Calculated properties

## rhombohedral Al1 B2 N3 (R32, #155), at 1 GPa
HSE06 hybrid DFT results
calculated minimum direct energy gap: 3.434 eV

## orthorhombic Hg1 Mg3 S1 Te3 (Pmm2, #25), +0.5% uniaxial strain along [100]
PBE0+D3(BJ)-ATM results
calculated minimum direct energy gap: 2.632 eV

## tetragonal Cu1 In1 Mn2 Te4 (I-42m, #121)
rSCAN results
calculated minimum direct energy gap: 1.224 eV

## zincite (zinc(II) oxide)
PBEsol+D3(BJ) results
calculated minimum direct energy gap: 0.719 eV
observed: band gap 3.37 eV (wurtzite, bulk)

## tetragonal B1 K1 Li2 N2 (I4/mmm, #139), +1.5% biaxial strain in the (110) plane, other dimensions held
DFT-LDA results
calculated minimum direct energy gap: 3.729 eV

## CdI2, sheet, +1% biaxial strain in its plane
DFT (PBEsol) results
calculated minimum direct energy gap: 2.681 eV

## h-boron nitride, +2.4% biaxial strain in the (0001) plane, other dimensions held
non-SCC DFTB+LJ (tight binding) results
calculated minimum direct energy gap: 3.389 eV
observed: BN (hexagonal (h-BN), P63/mmc): smallest direct gap 6.4 eV (film, 300 K, photocurrent spectroscopy)

## rhombohedral Al1 In1 O3 (R3c, #161), +4.5% biaxial strain in the (11-20) plane
MS2 results
calculated minimum direct energy gap: 2.412 eV

## germanium monoselenide, two-dimensional crystal
HSE06@PBE results
calculated minimum direct energy gap: 1.265 eV

## ScAlN2 (R-3m)
GW (G₀W₀@PBE) results
calculated minimum direct energy gap: 3.879 eV

## monoclinic O5 W1 Zr1 (Pm, #6), -1% biaxial strain in the (001) plane
DFT (PBEsol) results
calculated minimum direct energy gap: 0.945 eV

## cubic Ag1 F6 Na2 Sc1 (Fm-3m, #225)
DFT (PBEsol) results
calculated minimum direct energy gap: 2.128 eV